Hg2PbTe3 (space group Cmc21)
functional: DFT-PBEsol
formation energy: -0.11 eV/atom

C8H4As2 (space group #14)
functional: DFT (LDA)
remark: doubtful: it includes the strain energy of another functional's geometry
formation energy: 0.48 eV/atom

Ge3SSe5 (space group P31m)
functional: DFT (LDA)
formation energy: -0.18 eV/atom

Ba1 Ge2 (space group #164)
functional: SG4
formation energy: -0.58 eV/atom

As1 S1 (space group #186)
functional: DFT-r2SCAN
remark: doubtful: it includes the strain energy of another functional's geometry
formation energy: 0.43 eV/atom
measured: As1 S1 (realgar (β)): formation enthalpy -33.6 kJ/mol, or -0.174 eV/atom (298 K)

Zn6S2Se3Te (space group Pm)
functional: PET-MAD-S 1.6 (machine-learned potential)
formation energy: -0.85 eV/atom

Mn1 Se1 (space group #194)
functional: DFT-PBEsol
remark: not the ground state
formation energy: -0.28 eV/atom
measured: Mn1 Se1 (Fm-3m): formation enthalpy -37 kcal/mol (298 K)

S2 Se4 Ta1 W2 (space group #156)
functional: r2SCAN-L
remark: doubtful: it includes the strain energy of another functional's geometry
formation energy: -0.78 eV/atom

In4GaAlN6 (space group P3)
functional: SevenNet-l3i5+D3(BJ) (machine-learned potential)
formation energy: -0.34 eV/atom

Al1 As1 P1 Tl1 (space group #109)
functional: PBEsol+D3
formation energy: -0.01 eV/atom

C4H12AgN2O6 (space group #15)
functional: rVV10
formation energy: -0.63 eV/atom

Ag9 Cr2 Ti1 (space group #123)
functional: DFT-r2SCAN
formation energy: 0.18 eV/atom

Br2 Ge1 Se1 Sr4 (space group #10)
functional: DFT-PBEsol
formation energy: -1.57 eV/atom

Fe1 Mn5 (space group #65)
functional: DFT-r2SCAN
remark: doubtful: the run may have ended in a false, metastable or unconverged electronic or spin state
formation energy: 0.19 eV/atom

In2 O4 Sr1 (space group #139)
functional: SCAN
remark: doubtful: it includes the strain energy of another functional's geometry
formation energy: -2.08 eV/atom

Lu3 Si2 Zn4 (space group #189)
functional: AM05
formation energy: -0.58 eV/atom

Ag1 In5 La1 (space group #123)
functional: DFT-PBEsol
formation energy: -0.31 eV/atom

Be4 Cs1 P3 (space group #123)
functional: DFT-r2SCAN
formation energy: -0.46 eV/atom

YbPt2 (space group Fd-3m)
functional: PET-OMat-S (machine-learned potential)
formation energy: -1.14 eV/atom

Cu3 Hg1 Pd1 (space group #15)
functional: MACE-MPA-0 (machine-learned potential)
formation energy: 0.00 eV/atom

Ba2 Cd1 O3 (space group #139)
functional: DFT-r2SCAN
remark: doubtful: two programs disagree under PBEsol
formation energy: -2.22 eV/atom

ordered In0.2Al0.8Sb0.4As0.6 (space group #119)
functional: vdW-DF3-opt2
formation energy: -0.31 eV/atom

Ge1 Ir1 Mn1 Mo1 (space group #216)
functional: SevenNet-l3i5 (machine-learned potential)
formation energy: -0.14 eV/atom

1T-phase WSe2
functional: r2SCAN+D3(BJ)
formation energy: -0.33 eV/atom
measured: WSe2 (P63/mmc): formation enthalpy -190 kJ/mol (at 298 K)

Ni5 P1 Tl1 (space group #123)
functional: DFT-HSE06
formation energy: -0.21 eV/atom

In1 Li8 (space group #139)
functional: SCAN
remark: doubtful: it includes the strain energy of another functional's geometry
formation energy: -0.15 eV/atom

PtAgF6 (space group R-3), started as R-3
functional: RPA@r2SCAN
formation energy: -1.20 eV/atom

C2 In4 Se1 Sn1 (space group #187)
functional: PET-OMat-S (machine-learned potential)
formation energy: 0.58 eV/atom

Ag1 Ta1 (space group #123)
functional: SCAN
remark: doubtful: it includes the strain energy of another functional's geometry
formation energy: 0.37 eV/atom

AlB2-type TaB2 (space group P6/mmm)
functional: DFT-PBEsol
formation energy: -0.70 eV/atom
measured: formation enthalpy -209.3 kJ/mol, or -0.7231 eV/atom (hexagonal)

Pd1 Ta1 (space group #221)
functional: DFT-PBEsol
formation energy: -0.02 eV/atom

Cu2MoSe4 (space group Aem2)
functional: r2SCAN+rVV10
formation energy: -0.17 eV/atom